Calculated properties

When SiO2 (space group Cc, #9) (-3.6% [010] uniaxial strain, lateral dimensions fixed) is calculated with HSE06@PBE, the calculated smallest direct gap is 7.616 eV. Experimentally, unstrained SiO2 (P42/mnm) has an optical gap of 8.75 eV (single crystal, 290 K, optical absorption threshold).

We ran MACE-MPA-0 (machine-learned potential) on HfSnSe4 (space group I-4, #82) and found that its energy of formation is -0.64 eV/atom.

We ran vdW-DF on TiSnS4 (space group P2/m, #10) and found that its energy of formation is -0.96 eV/atom.

We ran MACE-MPA-0+D3(BJ) (machine-learned potential) on InGaS2 (space group P-6m2) and found that its energy of formation is -0.65 eV/atom.

We ran GGA-PBE on InN (space group F-43m, #216) and found that its shear modulus (Hill average) is 51.18 GPa, its Young's modulus (Hill average) is 134.6 GPa, its elastic constant C11 is 158.1 GPa, its elastic constant C12 is 102.2 GPa, its elastic constant C44 is 76.64 GPa and its Poisson's ratio (Hill average) is 0.314.

We ran DFT-LDA on NaBiF4 (space group R-3m, #166) and found that its bulk modulus is 59 GPa.

We ran MACE-MPA-0 (machine-learned potential) on ordered Mg0.5Hg0.25Zn0.25O (space group P4/mmm, #123) ((100) in-plane biaxial strain of +1%) and found that its energy relative to the unstrained cell is 0.904 meV/atom and its mean in-plane stress, positive in tension is 1.239 GPa.

When ordered GeS0.75Se0.25 (space group C2/m, #12) is calculated with r2SCAN meta-GGA, the volume is 20.2 Å³/atom.

When InAl2Sb3 (space group P3m1, #156) (at 1.5 GPa) is calculated with HSEsol, the calculated band gap is 1.46 eV.

When LiIn7 (space group P-6m2) (on the lattice of LiMg7) is calculated with r2SCAN meta-GGA, the density of states within about 0.2 eV of the Fermi level is 0.386 states/eV per atom.

When MnCoNi2 (space group Pmmm) is calculated with GGA-PBEsol, the density of states within about 0.4 eV of the Fermi level is 1.273 states/eV per atom and the largest spin moment on one atom is 2.735 μB.

When In2GaAs3 (space group Imm2, #44) (using the In2GaSb3 cell parameters) is calculated with GGA-PBE, the mean distance to the nearest neighbour is 2.746 Å and the mean distance from the As site to its 4 nearest neighbours is 2.814 Å.

We ran HSE06@PBE on LaYAl2O6 (space group R32, #155) (at 8 GPa) and found that its calculated band gap is 6.62 eV.

When Mg4Zn3O7 (space group R-3m, #166) is calculated with SevenNet-l3i5 (machine-learned potential), the volume is 9.9 Å³/atom.

We ran GGA-PBEsol on ordered Cd0.5Hg0.5O (space group P4/mmm, #123) (+1.5% [100] uniaxial strain) and found that its calculated band gap is 0.00 eV.

We ran GGA-PBEsol on Os (space group P63/mmc) (+0.75% biaxial strain in the (0001) plane) (remark: without LO-TO splitting) and found that its top optical phonon is 223 cm-1.

When MgMn4O8 (space group F-43m) is calculated with SCAN, the density of states within about 0.4 eV of the Fermi level is 0.304 states/eV per atom, the spin polarisation near the Fermi level is -94.48 % and the largest spin moment on one atom is 2.331 μB.

When AlBNP (space group P3m1, #156) is calculated with GGA-PBEsol, the lowest optical phonon at the zone centre (negative if imaginary) is 178.0 cm⁻¹.

When Ca4HfO6 (space group R-3c, #167) is calculated with PBE0@PBE, the calculated band gap is 6.34 eV.

We ran GGA-PBE on Al4SbAs3 (space group P-43m) and found that its density is 3.763 g/cm³, its mean distance to the nearest neighbour is 2.521 Å, its lattice constant a is 5.853 Å and its mean distance from the Al site to its 4 nearest neighbours is 2.536 Å.

We ran PBEsol+U on a free-standing 2D crystal of CdSn3O4 (using the MgSn3O4 cell parameters) (remark: doubtful) and found that its mean electron mass is 4.64 m_e.

When CaIn2Si2 (space group P4mm, #99) (+1.5% [001] uniaxial strain) is calculated with PBE+D4, the volume is 27.5 Å³/atom.

We ran r2SCAN meta-GGA on sphalerite ZnTe ((001) in-plane biaxial strain of +1.2%) and found that its hole mass (harmonic mean over directions) is 0.225 m_e, its energy relative to the unstrained cell is 1.711 meV/atom and its mean in-plane stress, positive in tension is 0.805 GPa. Experiment gives unstrained ZnTe (F-43m) a hole mass of 0.65 m_e (298 K).

When HfTaCSi (space group R3m, #160) is calculated with SevenNet-0 (machine-learned potential), the lowest optical phonon at the zone centre (negative if imaginary) is 116.6 cm⁻¹.